cubic Mg7Ta [No. 225]
functional: EAM (force field)
average volume per atom: 22 Å3/atom

B2 YMg
functional: r²SCAN
average volume per atom: 28 Å3/atom
experiment: volume = 27.37 Å³/atom (diffraction)

monoclinic SnSi4C2Ge3 [No. 8], +1% uniaxial strain along [001]
functional: GFN1-xTB (tight binding)
average volume per atom: 18 Å3/atom

monoclinic MnC2O6 [No. 14], -2.4% biaxial strain in the (001) plane
functional: PBE+D3(BJ)
average volume per atom: 14 Å3/atom
experiment: unstrained MnC2O6 (C2/c): volume = 14.68 Å³/atom (diffraction)